1. LiCuS (P4_2/mmc): DFT-PBEsol incompressibility 76 GPa
2. CrSn2 (P6_422), (0001) face, 5.0 Å thick film: DFT-PBEsol density of states within about 0.2 eV of the Fermi energy 0.608 states/eV per atom, spin polarization near the Fermi level -0.87 %, maximum spin magnetic moment on a single atom 3.520 μ_B
3. ScS (Immm), Zr substituting for Sc, under -0.75% of biaxial strain in the (110) plane, 25% Zr: DFT-PBEsol density of states within about 0.4 eV of the Fermi energy 0.535 states/eV per atom
4. TiHfCN (P4/mmm): DFT-PBE C13 111.9 GPa, C33 589.7 GPa, C44 181.4 GPa
5. K5Te3 (P-1), Bi substituting for Te (10-fold site), 1 in 12: DFT-PBEsol (remark: doubtful: the moment doesn't fit the electron count, so bands are partly filled on this k-mesh) total magnetization of the cell 1.998 μ_B, maximum spin magnetic moment on a single atom 0.605 μ_B
6. InSb: DFT-PBE (remark: doubtful) Hill shear modulus 14.68 GPa, aggregate Young's modulus Y (VRH) 38.86 GPa, C11 50.81 GPa, C12 29.64 GPa, C44 18.28 GPa, VRH Poisson's ratio 0.324 [expt.: shear modulus = 22.1 GPa (isotropic average of measured elastic constants), Young's modulus = 61.9 GPa (zincblende, isotropic polycrystal average), C11 = 66.7 GPa (cubic, single crystal), C12 = 36.7 GPa (single crystal, 298 K, adiabatic), C44 = 30.2 GPa (single crystal, 300 K), Poisson's ratio = 0.298 (isotropic average of measured elastic constants)]
7. HfMoN2 (P-6m2), (11-20) face, 9.0 Å thick film: DFT-PBE calculated E_gap 0.00 eV
8. AlBN2 (P3m1), (11-20) face, 5.7 Å thick film: DFT-PBE (remark: doubtful: it includes the strain energy of another functional's geometry) surface energy 0.66 J/m²
9. vacancy-ordered double perovskite Cs2PbCl6: r²SCAN+D3(BJ) calculated E_g (direct) 1.736 eV
10. NaGa4 (I4/mmm), neutral V_Ga center (4-fold site), 25 atoms/cell: DFT-PBEsol mean outward NN displacement Δr around the defect -0.055 angstrom, maximum host-atom displacement Δr_max 0.071 angstrom
11. CsRbO2 (Imm2): PBE+D3(BJ) V/N 24.4 A^3/atom
12. vacancy-ordered double perovskite Cs2TeCl6, (111) face, 6.2 Å thick film: DFT-PBEsol CBM depth below vacuum 3.31 eV
13. Sn4S6TeSe (Pm): DFT-r2SCAN (remark: doubtful: the gap is so narrow that the bands may be inverted) electron effective mass m* 0.31 m0
14. Al2B2N3P (Cm), (010) surface, 5.4 Å film: DFT-r2SCAN calculated E_gap 2.28 eV
15. TiRuO4 (Cmmm), (010) face, 13.3 Å thick film: DFT-r2SCAN (remark: doubtful: it includes the strain energy of another functional's geometry) surface energy 0.68 J/m²
16. Ni20B6Sn3 (Fm-3m): DFT-r2SCAN (remark: doubtful: the moment doesn't fit the electron count, so bands are partly filled on this k-mesh) maximum spin magnetic moment on a single atom 0.054 μ_B
17. Ga2SeS (R3m), sheet, 3-layer-thick film: PBE+D3(BJ) (remark: doubtful) IP 5.10 eV
18. MnP-type MoAs, (001) face, 12.8 Å thick film: DFT-PBEsol surface energy 2.06 J/m²
19. Ta3W4 (R3), neutral V_W center (site 2 of 2), 35 atoms/cell: optB88-vdW density of states within about 0.4 eV of the Fermi energy 0.668 states/eV per atom
20. YTiGe (P4/nmm): DFT-PBEsol V/N 20.3 A^3/atom [expt.: volume = 20.85 Å³/atom (diffraction)]
21. Ni, (111) face, 17.8 Å thick film: MACE-MPA-0 (machine-learned potential) surface energy 2.61 J/m² [expt.: Ni (Fm-3m): mean surface energy = 2.28 J/m² (solid-vapor surface)]
22. WC-type VN (P-6m2), (11-20) face, 4.1 Å thick film: RPBE density of states within about 0.2 eV of the Fermi energy 1.045 states/eV per atom
23. Al4Sb3P (P-43m), neutral Sb_i center, 32 atoms/cell: HSEsol (remark: doubtful) total magnetization of the cell 1 μ_B
24. InAlO3 (C2/m), (001) face, 17.6 Å thick film: DFT-PBE IP 6.30 eV